Computed values

PET-OMat-S (machine-learned potential) run on rhombohedral HgMgS2 in R3m finished: mean atomic volume = 24.9 Å³ per atom
HSE06+D3 run on monoclinic ZrS3 in P2_1/m finished: mean atomic volume = 21.1 Å³ per atom
HSE06 hybrid DFT run on Sc10CoRu in P-1 finished: mean atomic volume = 22.4 Å³ per atom
TM run on rhombohedral Ba2LaBiO6 in R-3 finished: mean atomic volume = 17.1 Å³ per atom
SevenNet-l3i5 (machine-learned potential) run on post-perovskite CaRhO3 finished: mean atomic volume = 11.6 Å³ per atom
r2SCAN+D4 run on monoclinic C10H4P2S2 in P2_1/c finished: mean atomic volume = 14.8 Å³ per atom
MACE-MPA-0 (machine-learned potential) run on beta-Mg2P2O7 in C2/m finished: mean atomic volume = 11.0 Å³ per atom [expt.: volume 10.69 Å³/atom (diffraction)]
DFT (PBEsol) run on orthorhombic BaSrNi2Zn2Ge4 in C222, at a pressure of 12 GPa finished: mean atomic volume = 16.8 Å³ per atom
DFT (PBEsol) run on CrB-type TaB, (001) in-plane biaxial strain of +0.5% finished: mean atomic volume = 11.2 Å³ per atom [expt.: unstrained TaB (Cmcm): volume 11.21 Å³/atom (diffraction)]
DFT (PBEsol) run on zinc-blende InSb in F-43m, -1.6% biaxial strain in the (110) plane finished: mean atomic volume = 33.6 Å³ per atom [expt.: unstrained InSb (F-43m): volume 33.98 Å³/atom (diffraction)]
r2SCAN meta-GGA run on cubic UPt4Sn in F-43m finished: mean atomic volume = 18.4 Å³ per atom
r2SCAN meta-GGA run on tetragonal Fe3CoPd2Ni6 in P4mm, (110) in-plane biaxial strain of +1.5% finished: mean atomic volume = 11.9 Å³ per atom
DFT (PBEsol) run on Ti3Ta2N4 in C2/m, at 4 GPa finished: mean atomic volume = 10.5 Å³ per atom
SOGGA run on tetragonal Rb2NbBr4I2 in I4/mmm finished: mean atomic volume = 34.0 Å³ per atom
vdW-DF-cx run on rhombohedral Ni in R-3m finished: mean atomic volume = 10.5 Å³ per atom [expt.: Ni (Fm-3m): volume 10.94 Å³/atom (diffraction)]
HSE06+D3 run on hexagonal HfS2 in P6_3/mmc finished: mean atomic volume = 22.6 Å³ per atom